Simulation summary

With r2SCAN+rVV10, we obtain for CsCdSbTe3 in Cmcm a calculated energy gap of 0.42 eV.

Calculations on BeLi2O2 in P2_1/c with HSE06 yield a calculated energy gap of 7.56 eV.

Calculations on Cs2LiI3 in Cmcm with HSE06 yield a calculated energy gap of 4.94 eV.

Calculations on In2RuLi in Fm-3m with PBE yield a calculated energy gap of 0.00 eV.

With r²SCAN, we obtain for GaAuLa in P-6m2 a calculated energy gap of 0.00 eV.

Calculations on Li2Ag2Sn in R3m with r²SCAN yield a calculated energy gap of 0.00 eV.

Calculations on CrFeTlO5 in Ima2 with r2SCAN+U yield a calculated energy gap of 2.11 eV.

Calculations on B2O3-II with DD-r2SCANH yield a calculated energy gap of 12.79 eV. In the lab, B2O3 (phase not stated) shows a band gap of 9.0 eV.

With HSE06, we obtain for ScSrCs2Br6 in P-6m2 a calculated energy gap of 1.32 eV.

With LDA, we obtain for TlP6Cl in Pc a calculated energy gap of 0.40 eV.

Calculations on Pb2ZnWO6 in Pmn21 with DD-r2SCANH with spin-orbit coupling yield a calculated energy gap of 3.95 eV.

With r2SCAN+U, we obtain for Cs3CoO5 in Ima2 a calculated energy gap of 0.83 eV.

Calculations on NaBa2BrF4 in P4/mmm with PBE yield a calculated energy gap of 4.71 eV.

With HSEsol, we obtain for K3P in P-3c1 a calculated energy gap of 0.84 eV.

With HSE06, we obtain for AlYN2 in P4/nmm a calculated energy gap of 0.79 eV.

With HSE06, we obtain for TaSrKO4 in P3m1 a calculated energy gap of 5.33 eV.

Calculations on Li9Pd2O4F5 in Immm with HSE06 yield a calculated energy gap of 3.58 eV.

Calculations on Tl3AsS3 in R3m with HSE06 yield a calculated energy gap of 1.50 eV.

Calculations on HgAcCsTe3 in Cmcm with HSE06 yield a calculated energy gap of 1.83 eV.

With HSE06, we obtain for TlCs3TeS in Pmn2_1 a calculated energy gap of 2.08 eV.

With r²SCAN, we obtain for Nb4Ag2O11 in Cm a calculated energy gap of 2.24 eV. In the lab, Nb4Ag2O11 (R3c) shows a band gap of 3.1 eV.

Calculations on Lu3O6B in C2/m with DD-r2SCANH with spin-orbit coupling yield a calculated energy gap of 7.30 eV.

With r²SCAN, we obtain for Al2YEuO6 in Pmc2_1 a calculated energy gap of 0.58 eV.

With HSE06, we obtain for Sr2MgO2Cl2 in I4/mmm a calculated energy gap of 5.27 eV.

With r²SCAN, we obtain for Sr2Ir3Ga in P63/mmc a calculated energy gap of 0.00 eV.

With HSE06, we obtain for Cs3Mg2HgBi3 in Pmmn a calculated energy gap of 0.29 eV.

With HSE06, we obtain for Hf2BiLiO6 in Pmc2_1 a calculated energy gap of 4.75 eV.

Calculations on Tl3KF6 in R-3 with HSE06 yield a calculated energy gap of 4.71 eV.

With r²SCAN, we obtain for ZnHfN2 in I-42d a calculated energy gap of 2.55 eV.

Calculations on chalcopyrite ZnSnP2 in I-42d with an optimally tuned hybrid with spin-orbit coupling yield a calculated energy gap of 1.78 eV. In the lab, ZnSnP2 (I-42d) shows a band gap of 1.66 eV.

Calculations on InNaSe2 in R-3m with r²SCAN yield a calculated energy gap of 1.49 eV.

With HSE06, we obtain for Zn2HgCl6 in P1 a calculated energy gap of 4.15 eV.